Calculations on SnHfCa<sub>2</sub>O<sub>6</sub> [P2<sub>1</sub>/c, no. 14] with SevenNet-l3i5+D3(BJ) (machine-learned potential) yield a volume of 13 Å³ per atom.
Calculations on Al<sub>4</sub>AgNi<sub>3</sub> [Cmmm, no. 65] with DFT-LDA yield a volume of 12 Å³ per atom.
Calculations on TiSn3S4Te3Se [Cm] with PET-OMat-S (machine-learned potential) yield a volume of 29 Å³ per atom.
Calculations on Ni<sub>2</sub>PdPtSi<sub>2</sub>Ge<sub>2</sub> [Pm, no. 6] with BLYP yield a volume of 16 Å³ per atom.
With DFT-LDA, we obtain for AlCoO<sub>3</sub> [R-3, no. 148] a volume of 8 Å³ per atom.
Calculations on Zn<sub>2</sub>CdTe<sub>3</sub> [P3m1, no. 156] with DFT-LDA yield a volume of 29 Å³ per atom.
With DFT (PBEsol), we obtain for MgCdSSe [R3m] a volume of 25 Å³ per atom.
With DFT-LDA, we obtain for A7 P [R-3m] a volume of 15 Å³ per atom. When P (Cmce) is measured, the volume is 19.03 Å³/atom (293 K, diffraction).
Calculations on beta-brass (CuZn) [Pm-3m] with DFT (PBE) yield a volume of 13 Å³ per atom. Experiment gives it a volume of 12.77 Å³/atom (diffraction).
With DFT (PBEsol), we obtain for NaKRb<sub>2</sub>S<sub>6</sub> [Cm, no. 8] a volume of 26 Å³ per atom.
Calculations on In3NPAs [P3m1] with PET-MAD-S 1.6 (machine-learned potential) yield a volume of 23 Å³ per atom.
With DFT (PBEsol), we obtain for ordered K<sub>0.25</sub>Li<sub>0.75</sub> [Fm-3m, no. 225] a volume of 32 Å³ per atom.
With PET-OMat-S (machine-learned potential), we obtain for AlGa<sub>4</sub>P<sub>2</sub>As<sub>3</sub> [I-4m2, no. 119] a volume of 23 Å³ per atom.
Calculations on NbTaAg<sub>2</sub>O<sub>6</sub> [R-3, no. 148] with MACE-MPA-0 (machine-learned potential) yield a volume of 13 Å³ per atom.
Calculations on Sn<sub>3</sub>TiS<sub>8</sub> [R-3m, no. 166] with optB86b-vdW yield a volume of 23 Å³ per atom.
Calculations on ordered Mg<sub>0.25</sub>Zn<sub>0.75</sub>Te [P-43m, no. 215] with DFT (PBE) yield a volume of 31 Å³ per atom.
With r2SCAN meta-GGA, we obtain for HfSe [P-6m2, no. 187] a volume of 19 Å³ per atom.
With DFT (PBE), we obtain for SnAg<sub>2</sub>BaS<sub>4</sub> [I222, no. 23] a volume of 26 Å³ per atom. In the lab, SnAg2BaS4 (I222) shows a volume of 24.78 Å³/atom (diffraction).
With DFT (PBEsol), we obtain for Ag3Cd [P63/mmc] a volume of 17 Å³ per atom.
With DFT (PBEsol), we obtain for GeAs3 [Im-3m] a volume of 19 Å³ per atom.
Calculations on ordered Cd<sub>0.4</sub>Zn<sub>0.6</sub>O [Cm, no. 8] with PBE+D3(BJ) yield a volume of 14 Å³ per atom.
With r2SCAN meta-GGA, we obtain for high quartz (silicon(IV) oxide) a volume of 14 Å³ per atom. As measured, it has a volume of 13.23 Å³/atom (diffraction).
With PBE+D3(BJ), we obtain for TiHfS<sub>2</sub>Se<sub>2</sub> [Pm, no. 6] a volume of 21 Å³ per atom.
With rev-vdW-DF2, we obtain for SnCaF<sub>2</sub>I<sub>2</sub> [P4mm, no. 99] a volume of 25 Å³ per atom.